Computed values

| formula | symmetry | functional | remark | volume per atom [Å^3/atom] | measured |
|---|---|---|---|---|---|
| Mg₂AuGaSe₄ | I4̄2m, #121 | PET-OMat-S (machine-learned potential) | - | 26.1 | - |
| Cr₂C | Fddd, #70 | r2SCAN | - | 8.8 | - |
| LiN3 | R-3m | MACE-MPA-0 (machine-learned potential) | - | 12.2 | - |
| Y₄Hf₃ | I4/mmm, #139 | MS0 | - | 27.4 | - |
| PtAu₄Ag₄ | I4/mmm, #139 | PET-OMAD-S (machine-learned potential) | - | 16.5 | - |
| VMo₂O₈ | P3̄m1, #164 | rev-vdW-DF2 | - | 14.9 | - |
| TiCu₅ | F4̄3m, #216 | r2SCAN+rVV10 | - | 12.4 | - |
| MnFe₄Ni₂Ga | Amm2, #38 | r2SCAN | doubtful | 12.2 | - |
| Cs2PbCd2Se4 | C2/m | r2SCAN | - | 33.5 | - |
| NiZr | I4/mmm, #139 | EAM (force field) | doubtful | 15.6 | NiZr (Cmcm): volume = 16.65 Å³/atom (diffraction) |
| MgCdPbHgSe₄ | I4̄, #82 | PET-OMat-S (machine-learned potential) | - | 31.8 | - |
| LaFePtB₂ | F222, #22 | SevenNet-l3i5 (machine-learned potential) | - | 15.4 | - |
| Cu₂CdSiTe₃S | Pc, #7 | HSE06 | - | 25.8 | - |
| NaHgPS4 | I-4 | r2SCAN | - | 26.8 | - |
| VAsTe | Immm, #71 | r2SCAN | - | 19.9 | - |
| rock salt LuS | Fm3̄m, #225 | SOGGA | - | 18.6 | volume = 18.82 Å³/atom (diffraction) |
| TeP₂O₆F₂ | P3̄, #147 | HSE06+D3 | - | 14.6 | - |
| Al₂SeS₂ | Cc, #9 | PBEsol | doubtful: it relaxed to a cell whose proportions differ from the given one's by over 8% | 22.4 | - |
| V₄WRu | P4/mmm, #123 | r2SCAN | - | 13.6 | - |
| ScMoO4F | C2/m | PBEsol | - | 17.0 | - |
| ordered Hf₀.₅Ti₁.₅Ru | Amm2, #38 | MACE-MPA-0 (machine-learned potential) | - | 16.0 | - |
| YNbO₄ | I4₁/amd, #141 | HSE06 | - | 14.5 | YNbO4 (C2/c): volume = 12.36 Å³/atom (diffraction) |
| Fe₄Co | P3̄m1, #164 | MEAM (force field) | - | 11.6 | - |
| Pd3In | P63/mmc | MACE-MPA-0 (machine-learned potential) | - | 16.6 | - |